Cu3NbSe3S (R3m, rhombohedral) was studied in HSE06, where its theoretical band gap E_g equals 2.19 eV.
NaH (Fm-3m, cubic) was studied in DD-RSH-CAM, where its theoretical band gap E_g equals 6.61 eV.
Within HSE06, ilmenite-type CaSnO3 is found to have a theoretical band gap E_g of 4.79 eV. Measurements on CaSnO3 (R-3) find a band gap of 4.4 eV (powder, optical absorption).
Within HSE06, Na2LiBaH4F (I4/mcm, tetragonal) is found to have a theoretical band gap E_g of 3.89 eV.
Within HSE06, NbO2Br (Ama2, orthorhombic) is found to have a theoretical band gap E_g of 2.69 eV.
Within G0W0 with spin-orbit coupling, Li2AgBiSe3 (Cc) is found to have a theoretical band gap E_g of 2.24 eV.
Within r²SCAN+rVV10, Na3SrB5O10 (P-1, triclinic) is found to have a theoretical band gap E_g of 5.22 eV.
BiTeCl (Pmmn, orthorhombic) was studied in HSE06, where its theoretical band gap E_g equals 0.97 eV. Experimentally, BiTeCl (polar hexagonal layered, P63mc) has a band gap of 0.7 eV (optical spectroscopy).
NaCl-type YbS was studied in HSE06, where its theoretical band gap E_g equals 0.63 eV. As measured, YbS (Fm-3m) has an optical gap of 0.98 eV (optical spectroscopy).
BaCa2Au5 (Cmmm) was studied in r²SCAN, where its theoretical band gap E_g equals 0.00 eV.
RhTeCl (C2/m, monoclinic) was studied in HSE06, where its theoretical band gap E_g equals 1.68 eV. When it is measured, the band gap is 0.7 eV (295 K, transmission EELS excitation onset).
Within r²SCAN+U, Ac2CoFeO6 (C2/m, monoclinic) is found to have a theoretical band gap E_g of 2.04 eV.
Within an optimally tuned hybrid with spin-orbit coupling, LiWO3(OH) (P-1, triclinic) is found to have a theoretical band gap E_g of 5.42 eV.
Within r²SCAN+rVV10, Rb3Zn3H2F7 (Pmmm, orthorhombic) is found to have a theoretical band gap E_g of 2.75 eV.
Within HSE06, Li2BaP2 (I4/mmm) is found to have a theoretical band gap E_g of 0.78 eV.
Within HSE06, Tl2SnO3 (Pnma) is found to have a theoretical band gap E_g of 2.21 eV.
Within HSE06+D3, YMgCI (P-3m1, trigonal) is found to have a theoretical band gap E_g of 2.14 eV.
Within HSE06+D3, BiInSe3 (R3m) is found to have a theoretical band gap E_g of 1.08 eV. When BiInSe3 (alloy, R-3m) is measured, the band gap is 0.85 eV (film, optical).
Within r²SCAN+rVV10, Tl2Te4Br (Cmmm, orthorhombic) is found to have a theoretical band gap E_g of 0.00 eV.
Within HSE06, ZrPtSn (F-43m) is found to have a theoretical band gap E_g of 1.30 eV.
Within r²SCAN+rVV10, RbSrAu2Sb2 (P-6m2, hexagonal) is found to have a theoretical band gap E_g of 0.00 eV.
RbIn4Br5 (R-3m, rhombohedral) was studied in r²SCAN+rVV10, where its theoretical band gap E_g equals 1.54 eV.
YInAl2 (P4/mmm, tetragonal) was studied in PBE, where its theoretical band gap E_g equals 0.00 eV.
BaAg2GeS4 (I-42m, tetragonal) was studied in HSE06, where its theoretical band gap E_g equals 1.67 eV. Experiment gives BaAg2GeS4 (I-42m) a band gap of 2.02 eV (powder, UV-Vis-NIR diffuse reflectance).